Calculated properties

formula & symmetry & system & method & remark & result & measured \\
\hline
B1 Ga2 P3 & I$\bar{4}$m2 & - & WC & doubtful: it includes the strain energy of another functional's geometry & ΔE$_f$ -0.23 eV per atom & - \\
Al2 O6 Sc1 Y1 & R$\bar{3}$ & - & TASK & - & calculated bandgap energy 6.14 eV & - \\
B3 MgO & - & - & GW (G₀W₀@r2SCAN) & - & calculated smallest direct gap 6.122 eV & MgO (Fm-3m): band gap = 7.8 eV (direct) \\
Ba2AuCu & Fm-3m & - & vdW-DF-cx & - & ΔE$_f$ -0.31 eV per atom & - \\
Ag3 Bi1 O6 Tl2 & C2/m & ε$_{biax}$ = +1.6% in the (100) plane & HSE06 & - & calculated smallest direct gap 2.423 eV; E$_{strained}$ − E$_{unstrained}$ 2.864 meV atom⁻¹; direction-averaged in-plane stress σ$_{ip}$ (positive for tension) 1.710 GPa & - \\
Zn6InSn & P-6m2 & - & r2SCAN+D3(BJ) & - & cell volume per atom 17.2 A^3/atom & - \\
Mo2 Re1 S5 Te1 & Cm & - & BEEF-vdW & doubtful: the cell and its end members may not have kept one structure & energy relative to the composition-weighted average of Mo$_3$S$_5$Te and Re$_3$S$_5$Te in their Cm forms 10.81 meV atom⁻¹ & - \\
BF2 & P21/c & at 1 GPa & r2SCAN+D3(BJ) & - & cell parameter a 4.584 angstrom; b 6.237 angstrom; c 6.224 angstrom; mass per unit volume 2.247 g/cm^3; mean NN distance 1.321 angstrom; shortest F–X distance (X in the first shell) 1.318 angstrom & BF2 (P21/c): a = 4.826 Å (single crystal, single-crystal X-ray diffraction, on the paper's own axes); BF2 (monoclinic, P21/c) at ambient pressure: density = 1.92 g/cm³ (calculated from unit cell) \\
Ga2 H6 Ra1 & R3m & - & HSE06+D3(BJ) & - & calculated bandgap energy 3.22 eV & - \\
KSrRhF6 & P312 & - & LDA & - & ΔE$_f$ -2.80 eV per atom & - \\
Cr1 O2 Sn1 & P6$_3$/mmc & - & MVS & - & electronic DOS in a window of about ±0.2 eV centered on the Fermi energy 0.099 states/eV per atom; near-E$_F$ spin polarization 5.55 %; maximum local spin moment 2.969 Bohr magnetons & - \\
Cr1 F6 Rb1 & R$\bar{3}$ & ε$_{biax}$ = -3.6% in the (0001) plane & r²SCAN & - & cell volume per atom 14.1 A^3/atom & - \\